First-principles data

* Pt2SSe3, sheet, on the lattice of Ge2SSe3: DFT-PBEsol theoretical smallest direct gap 1.387 eV
* ZnScGaO4 (R3m, no. 160): BLYP theoretical smallest direct gap 2.615 eV
* ordered W0.5Mo0.5SeTe (P3m1, no. 156), -1.5% uniaxial deformation along [11-20]: DFT-HSE06 theoretical smallest direct gap 1.659 eV
* La3LuO6 (Cm, no. 8): DFT-PBE theoretical smallest direct gap 3.932 eV
* platinous sulfide (P42/mmc, no. 131), strained +5.4% in shear between [110] and [001]: DFT (LDA) theoretical smallest direct gap 0.487 eV [experiment: unstrained PtS (P42/mmc): optical gap = 0.8 eV (300 K, direct)]
* Ge2SiN4 (Cc), +2.4% biaxial strain in the (001) plane, other dimensions held: HSE06@PBE theoretical smallest direct gap 3.571 eV
* ordered MoS0.5SeTe0.5 (P3m1, no. 156), under an applied pressure of 2 GPa: DFT (LDA) theoretical smallest direct gap 0.917 eV
* Zn3CdS2SeTe (Cm), +1.5% biaxial strain in the (001) plane, other dimensions held: DFT-PBEsol theoretical smallest direct gap 0.364 eV
* zinc-blende AlP (F-43m): DFT-PBE theoretical smallest direct gap 3.070 eV [experiment: smallest direct gap = 3.58 eV (zincblende, 300 K)]
* Ge2Sb2Se2Te3 (Cm, no. 8), under biaxial strain of +1.5% in the (100) plane: DFT-r2SCAN (remark: doubtful: the gap is so narrow that the bands may be crossed or inverted) theoretical smallest direct gap 0.236 eV
* potassium fluoride (Fm-3m, no. 225): PW91 theoretical smallest direct gap 6.035 eV [experiment: band gap = 10.8 eV]
* ordered Si0.5Ge0.5O2 (Cmmm, no. 65): DFT (LDA) theoretical smallest direct gap 2.889 eV
* Y2CdP2Br2 (R3m, no. 160), under biaxial strain of -1.5% in the (0001) plane: DFT-HSE06 theoretical smallest direct gap 1.201 eV
* ordered Zn0.5Cd0.5CO3 (R-3, no. 148): DFT-HSE06 theoretical smallest direct gap 6.158 eV
* Bi2Te3 (R-3m): GW (G0W0 from PBE) theoretical smallest direct gap 0.477 eV [experiment: smallest direct gap = 0.18 eV]
* alpha-aluminum(III) oxide (R-3c, no. 167): DFT-PBEsol theoretical smallest direct gap 6.003 eV [experiment: band gap = 8.8 eV]
* In2Al2S5O (C2, no. 5), -1% uniaxial deformation along [100]: HSE06@PBE theoretical smallest direct gap 1.714 eV
* cubic SrTiO3 (Pm-3m): DFT-PBE theoretical smallest direct gap 2.208 eV [experiment: smallest direct gap = 3.75 eV (perovskite, ellipsometry)]
* MgSc2O4 (Fd-3m, no. 227): B3LYP theoretical smallest direct gap 5.984 eV
* mercury difluoride (Fm-3m, no. 225): GW (G0W0 from PBE) theoretical smallest direct gap 2.559 eV
* barium orthoplumbate (Pbam, no. 55): HSE06@PBE theoretical smallest direct gap 2.828 eV
* α-caesium chloride, under biaxial strain of -1.5% in the (111) plane: revPBE theoretical smallest direct gap 5.452 eV [experiment: unstrained CsCl (CsCl type, Pm-3m): band gap = 8.3 eV (mostly low-temperature values)]
* SrAl2ZrO6 (R32, no. 155): DFT-PBE theoretical smallest direct gap 3.594 eV
* cubic double perovskite barium yttrium niobate, +0.75% uniaxial deformation along [111]: HSE06@PBE theoretical smallest direct gap 4.799 eV [experiment: unstrained Ba2YNbO6 (Fm-3m): band gap = 3.8 eV (powder, diffuse reflectance)]
* ordered W0.5Mo0.5Se2 (P-6m2, no. 187): TASK theoretical smallest direct gap 1.421 eV [experiment: W0.5Mo0.5Se2 (alloy, P63/mmc): smallest direct gap = 1.56 eV (optical absorption at room temperature)]
* boron antimonide (F-43m, no. 216): HSE06@PBE theoretical smallest direct gap 3.695 eV
* LiScS2 (P3m1, no. 156), under biaxial strain of +1.5% in the (0001) plane: HSEsol theoretical smallest direct gap 2.637 eV
* In2AlP2As (P3m1, no. 156), in the Ga2AlP2As lattice: WC theoretical smallest direct gap 1.178 eV
* LaYSe3 (P3m1, no. 156), in the LaYS3 lattice: HSE06@PBE theoretical smallest direct gap 2.136 eV
* ordered KAgSe0.5Te0.5 (P4mm, no. 99): DFT-PBE theoretical smallest direct gap 0.577 eV
* GeTaNbO6 (P42nm, no. 102): HSE06@PBE theoretical smallest direct gap 2.100 eV
* sodium metaniobate (Pnma, no. 62): RPBE theoretical smallest direct gap 2.169 eV [experiment: NaNbO3 (Pbcm): smallest direct gap = 4.45 eV (295 K, spectroscopic ellipsometry)]